First-principles data

Task: estimate the DFT-PBEsol result for hafnium(III) nitride (P63/mmc).
Answer: V/N 11 Å³/atom
Measurements on HfN (Fm-3m) find a volume of 11.53 Å³/atom (diffraction).

Q: What does DFT-r2SCAN give for a (11-20) film of Fe6Co (approx. thickness: 10 Å, orientation: {321} (parent cubic basis), substitution: Ru for outermost Fe)?
A: The E_vac − E_F is 4.6 eV.

Task: estimate the PET-OMat-S+D3(BJ) (machine-learned potential) result for sulfur-site phosphorus (P(S)) in Hf2SSe3 (P2/m) (1-in-4 replacement).
Answer: substitution energy E_sub 2.4 eV

Q: What does DFT-HSE06 give for a (110) film of MgScZr2 (t ≈ 9 Å, outermost Mg atoms replaced with Li)?
A: The E_vac − E_F is 3.5 eV.

Task: estimate the r2SCAN+D3(BJ) result for tin-site titanium (Ti(Sn)) in HfSnPtS6 (P3m1) (1-in-4 replacement).
Answer: substitution energy E_sub -2.4 eV

Task: estimate the BEEF-vdW result for a neutral W vacancy in Ta2W2VC5 (I4/mmm) (50-atom cell, from the pure elements) (remark: doubtful: it includes the strain energy of another functional's geometry).
Answer: E_form 1.1 eV

Task: estimate the DFT-HSE06 result for palladium-site silver (Ag(Pd)) (site 1 of 3) in La2Pd4As3P (P-4m2) (1-in-16 replacement).
Answer: density of states N(E) averaged over approximately E_F ± 0.4 eV 0.268 states/eV per atom

Q: What does DFT-r2SCAN give for Ti substituting for Sc (4-fold site) in Sc2ZnO4 (R3m) (1 in 8)?
A: The net μ_spin per cell is 1 Bohr magnetons and the largest single-site spin moment (m_max) is 0.694 Bohr magnetons.

Task: estimate the DFT-HSE06 result for Pb substituting for Ti in corundum-type Ti2O3 (R-3c) (1 in 16) (remark: doubtful: it includes the strain energy of another functional's geometry).
Answer: substitution energy E_sub 6.2 eV

Task: estimate the DFT (LDA) result for Fe2PtAu (P4/mmm).
Answer: magnetization M 1.5 Bohr magnetons per atom

Task: estimate the SG4 result for the Ag2AsSe3(010) surface (Imm2) (12.0 Å thin film) (remark: doubtful).
Answer: E_vac − E_F 5.1 eV

Q: What does TM give for a neutral Au vacancy in Ca3Pd2Au (Cmmm) (24-atom cell)?
A: The density of states N(E) averaged over approximately E_F ± 0.4 eV is 0.396 states/eV per atom.

Task: estimate the DFT-HSE06 result for tantalum-site manganese (Mn(Ta)) in Cu3Au-type TaIr3 (1-in-8 replacement) (remark: doubtful: it includes the strain energy of another functional's geometry).
Answer: substitution energy E_sub 2.4 eV

Q: What does DFT-PBEsol give for the (0001) surface of TaRh3 (P63/mmc) (6.6 Å film)?
A: The E_surf is 2.7 J/m².

Q: What does DFT-HSE06 give for the neutral nickel vacancy (V(Ni)) in LuNi4Cd (F-43m) (24 atoms per supercell, pure elements as reference) (remark: doubtful: it includes the strain energy of another functional's geometry)?
A: The E_form is 1.5 eV.

Q: What does MS-PBEl give for N substituting for O (site 1 of 8) in Mg3ZnO4 (R3m) (4.17% N)?
A: The net μ_spin per cell is 1 Bohr magnetons and the largest single-site spin moment (m_max) is 0.386 Bohr magnetons.